First-principles data

1. Al3P2As (space group I-4m2), on the lattice of Ga3P2As: DFT-LDA K0 93 GPa
2. orthorhombic MnRu3 (space group No. 47): rSCAN (remark: doubtful) D(E) averaged from about 0.2 eV below to about 0.2 eV above EF 0.956 states/eV per atom, average band velocity magnitude at EF 3.896 10⁵ m/s, spin polarization near EF 10.32 %, highest spin magnetic moment among all atomic sites 3.358 μ_B
3. Ge5Si3 (space group Pmm2): DFT (PBEsol) mean atomic volume 21.8 Å3/atom
4. inverse spinel copper cobaltite (space group No. 74): PBE+U lattice constant a 5.791 Å, b-axis length 5.834 Å, lattice parameter c 8.287 Å
5. orthorhombic ZrVSi2 (space group No. 26), with the lattice vectors of ZrTiSi2: DFT (PBEsol) D(E) averaged from about 0.2 eV below to about 0.2 eV above EF 0.728 states/eV per atom
6. TiCo6Ge3Si3 (space group P3m1), -3% biaxial strain in the (0001) plane: DFT (PBEsol) D(E) averaged from about 0.4 eV below to about 0.4 eV above EF 0.716 states/eV per atom, spin polarization near EF -0.66 %, highest spin magnetic moment among all atomic sites 0.162 μ_B, ΔE vs. the undeformed cell 28.68 meV per atom, average in-plane stress (tensile positive) -13.78 GPa
7. rhombohedral In2GaAlP4 (space group No. 160), 3 GPa: DFT (PBEsol) (remark: doubtful) static dielectric constant 12.5
8. cubic zirconium disulfide (space group No. 225): GFN1-xTB (tight binding) (remark: doubtful: the gap is so narrow that the bands may be crossed or inverted) computed energy gap 0.03 eV [experiment: ZrS2 (phase not stated): band gap = 1.68 eV (single crystal, 298 K, indirect, E perpendicular to c, optical transmission)]
9. trigonal AuInBr4 (space group No. 156): optB88-vdW D(E) averaged from about 0.2 eV below to about 0.2 eV above EF 1.108 states/eV per atom
10. Sc2GaN3 (space group P3m1), on the lattice of In2GaN3: DFT (PBEsol) computed minimum vertical band gap 1.990 eV
11. trigonal ordered Al0.5Ga0.5P (space group No. 156): DFT (PBEsol) mean atomic volume 20.3 Å3/atom
12. trigonal ordered WS0.5Se1.5 (space group No. 156), +0.75% (0001) biaxial strain: PBE+D3(BJ) (remark: doubtful) static dielectric constant 13.0
13. orthorhombic Zr2CN (space group No. 59): PET-OMat-S (machine-learned potential) formation energy from the elements -1.42 eV atom⁻¹
14. orthorhombic FePd2Pt (space group No. 47), +1.6% axial strain along [010] at fixed cross-section: SevenNet-l3i5 (machine-learned potential) ΔE vs. the undeformed cell 2.693 meV per atom, longitudinal stress in uniaxial tension (+) or compression (−) 3.674 GPa
15. Cd4SSe3 (space group Cm): HSE06 hybrid DFT computed energy gap 1.74 eV
16. rhombohedral zinc metastannate (space group No. 155): DFT (PBEsol) computed minimum vertical band gap 1.198 eV [experiment: ZnSnO3 (R-3): optical gap = 3.7 eV (at an unstated temperature, by optical absorption)]
17. orthorhombic MgBi2 (space group No. 63): MACE-MPA-0 (machine-learned potential) formation energy from the elements -0.06 eV atom⁻¹
18. MgAgAs-type LuPtSb: DFT (PBEsol) mean atomic volume 22.4 Å3/atom
19. monoclinic ordered Ge0.25Si0.75O2 (space group No. 12), +2% (100) biaxial strain: DFT (PBEsol) hole conductivity effective mass (directional harmonic mean) 1.271 m0, ΔE vs. the undeformed cell 10.50 meV per atom, average in-plane stress (tensile positive) 10.47 GPa
20. monoclinic KCrSnO4 (space group No. 9): PBE+U magnetic moment per atom 0.00 Bohr magnetons per atom
21. monoclinic ordered MoS0.25Se1.75 (space group No. 6), +2% axial strain along [100] at fixed cross-section: r2SCAN+D3(BJ) hole conductivity effective mass (directional harmonic mean) 0.855 m0, ΔE vs. the undeformed cell 4.603 meV per atom, longitudinal stress in uniaxial tension (+) or compression (−) 3.584 GPa
22. SrBrI, 2D sheet: r2SCAN meta-GGA computed energy gap 5.01 eV
23. purple plague (AuAl2): MACE-MPA-0 (machine-learned potential) mean atomic volume 18.5 Å3/atom [experiment: volume = 18.00 Å³/atom (diffraction)]
24. calcite CaCO3 (space group R-3c): PBE0@PBE computed minimum vertical band gap 8.141 eV
25. trigonal Ga3AlN3P (space group No. 156), +6.75% shear deformation between [0001] and [1-100]: SCAN D(E) averaged from about 0.2 eV below to about 0.2 eV above EF 0.053 states/eV per atom
26. η-AuSn4 (space group No. 68), -0.8% (010) biaxial strain: DFT (PBE) lattice constant a 6.617 Å, b-axis length 12.05 Å, lattice parameter c 6.500 Å, density 8.606 g/cm³, mean nearest-neighbour distance 2.898 Å, minimum first-shell distance around Sn 2.898 Å [experiment: AuSn4 (Ccce): a = 6.516 Å (298 K, Bond X-ray diffractometry, on the paper's own axes); unstrained AuSn4 (η, PtSn4 type, Aea2): density = 9.2 g/cm³]
27. RuCuAl2 (space group Cmme), -1.2% uniaxial strain along [100]: vdW-DF-C09 D(E) averaged from about 0.2 eV below to about 0.2 eV above EF 0.460 states/eV per atom, ΔE vs. the undeformed cell 1.873 meV per atom, longitudinal stress in uniaxial tension (+) or compression (−) -4.158 GPa
28. monoclinic ordered Mg0.5Zn0.5Cl2 (space group No. 10): PBE+D3(BJ) formation energy from the elements -1.59 eV atom⁻¹
29. trigonal TiAsCl (space group No. 156), -0.5% (0001) biaxial strain: PBE+D3(BJ) out-of-plane strain normal to (0001) 0.226 %
30. orthorhombic lanthanum tantalate (space group No. 36), +2.4% (001) biaxial strain: DFT (PBEsol) longest Ta–X distance (X = first-shell neighbor) 2.042 Å, out-of-plane strain normal to (001) -2.103 %
31. tetragonal Fe3Ni5Zn2 (space group No. 123), +1.5% (001) biaxial strain: DFT (PBEsol) magnetic moment per atom 1.03 Bohr magnetons per atom
32. trigonal lithium hexafluoromanganate(IV) (space group No. 164), +2% (0001) biaxial strain: DFT (PBEsol) (remark: doubtful) hole conductivity effective mass (directional harmonic mean) 5.599 m0